| formula | space group | theory | calculated bandgap [eV] | experiment |
|---|---|---|---|---|
| Na2S | P-62m | HSE06 | 3.0 | - |
| CdBrF | Pmmn | HSE06 | 3.2 | - |
| anti-K2NiF4-type Bi2Ca4O | - | r²SCAN+rVV10 | 1.1 | - |
| Mo3Te3Tl | P6_3/m | HSE06 | 0.0 | - |
| AuCsTe | Pmma | HSE06 | 1.8 | - |
| RbCdSb | P4/nmm | HSE06 | 0.1 | - |
| AgF2Tl | C2/c | HSE06 | 2.5 | - |
| MgN2W | P6_3/mmc | HSE06 | 1.6 | - |
| Br2NbS2 | C2/m | HSEsol | 2.4 | - |
| ordered CsI0.75Cl0.25 | P4/mmm | HSE06 | 4.9 | - |
| PdPt2S3 | P4_2/mmc | HSEsol | 1.4 | - |
| cubic perovskite FeO3Sr | Pm-3m | r²SCANh | 0.0 | FeO3Sr (Pm-3m): band gap = 0.0 eV (film, ellipsometry) |